Simulation summary

1. BaO<sub>3</sub>Sb in Fm-3m, cubic: HSE calculated electronic band gap 1.45 eV; vs observed: smallest direct gap 2.54 eV (breathing-distorted cubic perovskite, powder, 300 K, diffuse reflectance spectroscopy)
2. BaO<sub>11</sub>Ta<sub>2</sub>V<sub>2</sub> in R-3m, rhombohedral: DD-r²SCANH with spin-orbit coupling calculated electronic band gap 5.02 eV; vs observed: band gap 2.36 eV (powder, UV-vis diffuse reflectance)
3. Mg<sub>4</sub>O<sub>5</sub>Zn in I4/m, tetragonal: HSE calculated electronic band gap 5.21 eV
4. LaYbBiTe in F-43m: r²SCAN+rVV10 calculated electronic band gap 0.00 eV
5. InOF in Fddd: HSE calculated electronic band gap 3.11 eV
6. CuNb<sub>3</sub>Ru<sub>2</sub>Sn<sub>3</sub> in Cc, monoclinic: HSE calculated electronic band gap 0.90 eV
7. Ba<sub>2</sub>HgO<sub>6</sub>Te in R-3, rhombohedral: r²SCAN+rVV10 calculated electronic band gap 0.97 eV
8. bismuth orthoborate in P2<sub>1</sub>/c, monoclinic: DD-RSH-CAM with spin-orbit coupling calculated electronic band gap 5.01 eV
9. Rh<sub>2</sub>W in Cmcm, orthorhombic: r²SCAN calculated electronic band gap 0.00 eV
10. AgLi<sub>3</sub>O<sub>2</sub> in Iba2, orthorhombic: DD-r²SCANH with spin-orbit coupling calculated electronic band gap 3.25 eV
11. Hf4Al12H in Cmmm, no spin: r²SCAN calculated electronic band gap 0.00 eV
12. As<sub>2</sub>Cu<sub>2</sub>GdLi in P-3m1, trigonal: r²SCAN calculated electronic band gap 0.00 eV
13. O<sub>5</sub>PaSbTh<sub>2</sub> in P4/nmm, tetragonal: HSE calculated electronic band gap 0.00 eV
14. bismuth(III) oxide in I4/mmm, tetragonal: r²SCAN+rVV10 calculated electronic band gap 0.19 eV; vs observed: Bi2O3 (α): band gap 2.85 eV (indirect)
15. N<sub>2</sub>NaRe in R3m, rhombohedral: HSE calculated electronic band gap 0.79 eV
16. half-Heusler LuNiSb: HSE calculated electronic band gap 0.34 eV